According to DFT-r2SCAN, Zn-Ti co-doped wurtzite AlN with 8.33% Zn and 8.33% Ti on the cation sites ((0001)-oriented film at +3% biaxial strain, single Al40Zn4Ti4N48 special quasirandom structure) (remark: not checked against measurements) has a cell parameter a of 3.235 Å and a unit-cell parameter c of 4.884 Å. At the DFT (LDA) level, cubic zinc-blende Al0.75Sc0.25N with Si substituted on 12.5% of the cation sites and 4.17% of the cation sites left vacant for charge compensation (relaxed lattice parameters and positions (zero stress), one Al28Sc12Si6N48 SQS, no configurational averaging) (remark: not checked against measurements) shows a cell parameter a of 4.438 Å. According to DFT-PBEsol, the rutile modification of TiO2 ((111) film strained to 25% of the lattice mismatch with IrO2, space group C2/m, ideal rutile axes with a ≤ b) (remark: not checked against measurements; its symmetry isn't settled) has a lattice parameter along the a axis of 4.583 Å, a lattice parameter b of 4.583 Å, a c-axis length of 2.947 Å, a unit-cell volume per formula unit (V/Z) of 30.95 Å^3 and a maximum absolute deviation of the lattice angles α, β, γ from 90° of 0.5 degrees. At the r2SCAN+rVV10 level, Ba-substituted polar orthorhombic ZrO2 with Ba on 3.12% of cation sites and 1.56% of the O sites vacant to compensate it (relaxed lattice parameters and positions (zero stress), one Zr31BaO63 SQS, no configurational averaging) (remark: not checked against measurements) shows a cell parameter a of 5.291 Å, a lattice constant b of 5.062 Å and a unit-cell parameter c of 5.110 Å. According to DFT-HSE06, ZrO2 in the polar orthorhombic Pca2_1 structure with Al replacing 6.25% and Sc replacing 6.25% of the cations, charge-balanced by vacancies on 3.12% of the O sites (relaxed lattice parameters and positions (zero stress), one Zr28Al2Sc2O62 SQS, no configurational averaging) (remark: not checked against measurements; the polar phase is strongly distorted; a more distorted form of the stress-free polar phase is lower) has a cell parameter a of 5.247 Å, a lattice constant b of 5.050 Å and a unit-cell parameter c of 5.080 Å. According to r2SCAN+rVV10, a rutile TiO2/GeO2 (110) superlattice (2 and 2 cation planes in turn, stress-free, space group Pmma, the ideal rutile cell's axes a ≤ b) (remark: not checked against measurements) has a lattice parameter along the a axis of 4.503 Å, a lattice parameter b of 4.503 Å, a c-axis length of 2.910 Å and a unit-cell volume per formula unit (V/Z) of 29.50 Å^3. According to DFT-r2SCAN, cubic Ir1 Mo3 (space group Pm-3n) (remark: the lattice has imaginary phonons at 295 K in one or more functionals) has a unit-cell edge length a of 4.9676 Å. Experiment gives it a = 4.968 Å (A15). At the RPBE level, cubic Lu1 Ru1 (space group Pm-3m) shows a unit-cell edge length a of 3.371 Å. In the lab, Lu1 Ru1 (Pm-3m) shows a = 3.329 Å (diffraction). At the DFT-HSE06 level, polar orthorhombic (Pca21) ZrO2 with Sn on 3.12% of the cation sites and uncompensated vacancies on 3.12% of the O sites (stress-free, one quasi-random Zr31SnO62 cell) (remark: not checked against measurements) shows a cell parameter a of 5.281 Å, a lattice constant b of 5.053 Å and a unit-cell parameter c of 5.092 Å. According to DFT-HSE06, Lu-substituted polar orthorhombic ZrO2 with Lu on 6.25% of cation sites and 1.56% of the O sites vacant to compensate it (relaxed lattice parameters and positions (zero stress), one Zr30Lu2O63 SQS, no configurational averaging) (remark: not checked against measurements) has a cell parameter a of 5.273 Å, a lattice constant b of 5.069 Å and a unit-cell parameter c of 5.106 Å. At the DFT-r2SCAN level, wurtzite Al0.67Sc0.33N co-doped with 2.08% C and 2.08% O on the anion sublattice (relaxed lattice parameters and positions (zero stress), one Al32Sc16CN46O SQS, no configurational averaging) (remark: not checked against measurements) shows a cell parameter a of 3.270 Å and a unit-cell parameter c of 4.998 Å. According to DFT-r2SCAN, tetragonal Nb5 Te4 (space group I4/m) has a unit-cell edge length a of 10.367 Å and a c-axis length of 3.722 Å. Measurements on Nb5 Te4 (I4/m) find a = 10.231, c = 3.719 Å (Ti5Te4 type). According to DFT (LDA), perovskite SrTiO3 with 1 Ga_Ti and 1 Nb_Ti substitutions in 8 formula units (lowest-energy config. found, stress = 0, SG P1, pseudocubic a ≤ b ≤ c) (remark: not checked against measurements) has a lattice parameter along the a axis of 3.854 Å, a lattice parameter b of 3.854 Å, a c-axis length of 3.889 Å, a unit-cell volume per formula unit (V/Z) of 57.76 Å^3 and a ⟨B–X–B⟩ angle (B = octahedral cation, X = bridging anion) of 170.6 degrees. At the DFT-PBEsol level, TiO2:Al,F (rutile, 1 Al_Ti + 1 F_O in 8 f.u.) (lowest-energy configuration found, (110) film epitaxially strained to SnO2, space group P1, axes of the ideal rutile cell with a ≤ b) (remark: not checked against measurements) shows a lattice parameter along the a axis of 4.575 Å, a lattice parameter b of 4.600 Å, a c-axis length of 3.212 Å, a unit-cell volume per formula unit (V/Z) of 33.72 Å^3 and a maximum absolute deviation of the lattice angles α, β, γ from 90° of 3.6 degrees. At the r2SCAN+rVV10 level, the rutile modification of TiO2 ((100) film at -2% biaxial strain, space group Pnnm, the ideal rutile cell's axes) (remark: not checked against measurements) shows a lattice parameter along the a axis of 4.698 Å, a lattice parameter b of 4.492 Å, a c-axis length of 2.892 Å and a unit-cell volume per formula unit (V/Z) of 30.51 Å^3. According to DFT-HSE06, Hf0.5Zr0.5O2 in the polar orthorhombic Pca2_1 structure with Gd replacing 6.25% and Ce replacing 3.12% of the cations, charge-balanced by vacancies on 1.56% of the O sites (relaxed lattice parameters and positions (zero stress), one Zr15Hf14Gd2CeO63 SQS, no configurational averaging) (remark: not checked against measurements) has a cell parameter a of 5.279 Å, a lattice constant b of 5.081 Å and a unit-cell parameter c of 5.117 Å. At the DFT-r2SCAN level, polar orthorhombic (Pca21) HfO2 with La on 3.12% of the cation sites, Gd on 3.12% of the cation sites and compensating vacancies on 1.56% of the O sites (stress-free, one quasi-random Hf30LaGdO63 cell) (remark: not checked against measurements) shows a cell parameter a of 5.269 Å, a lattice constant b of 5.050 Å and a unit-cell parameter c of 5.096 Å. At the r2SCAN+rVV10 level, CaTiO3 perovskite with 2 La on Ca sites and 1 calcium vacancy per 8 f.u. (lowest arrangement found, stress-free, space group Pmm2, pseudocubic axes a ≤ b ≤ c) (remark: not checked against measurements) shows a lattice parameter along the a axis of 3.820 Å, a lattice parameter b of 3.829 Å, a c-axis length of 3.870 Å and a unit-cell volume per formula unit (V/Z) of 56.62 Å^3. According to DFT-r2SCAN, AuCu3-type ScPd3 has a unit-cell edge length a of 3.9737 Å. Measurements on it find a = 3.969 Å (diffraction). According to DFT-r2SCAN, covellite CuS (space group P63/mmc) has a unit-cell edge length a of 3.770 Å and a c-axis length of 16.345 Å. In the lab, it shows a = 3.794, c = 16.341 Å (hexagonal covellite, powder, XRD). At the DFT-r2SCAN level, face-centered cubic Ag shows a unit-cell edge length a of 4.105 Å. When it is measured, a = 4.085 Å (fcc). According to DFT-r2SCAN, orthorhombic Ru1 Si1 Ti1 (space group Pnma) (short axis b, intermediate axis a, long axis c) has a unit-cell edge length a of 6.123 Å, a lattice parameter b of 3.974 Å and a c-axis length of 7.111 Å. According to DFT-r2SCAN, B-substituted polar orthorhombic Hf0.5Zr0.5O2 with B on 6.25% of cation sites and 1.56% of the O sites vacant to compensate it (relaxed lattice parameters and positions (zero stress), one Hf15Zr15B2O63 SQS, no configurational averaging) (remark: not checked against measurements) has a cell parameter a of 5.259 Å, a lattice constant b of 5.069 Å and a unit-cell parameter c of 5.068 Å. According to DFT-PBEsol, (La, Al) co-substituted perovskite SrTiO3 (1 La on Sr sites and 1 Al on Ti sites per 4 formula units) (lowest arrangement found, (110) film at -2% biaxial strain, space group Pm, pseudocubic axes a ≤ b) (remark: not checked against measurements; for one orientation of the dopants; its symmetry isn't settled) has a lattice parameter along the a axis of 3.853 Å, a lattice parameter b of 3.853 Å, a c-axis length of 3.783 Å, a unit-cell volume per formula unit (V/Z) of 56.11 Å^3, a ⟨B–X–B⟩ angle (B = octahedral cation, X = bridging anion) of 167.8 degrees and a maximum absolute deviation of the lattice angles α, β, γ from 90° of 2.1 degrees.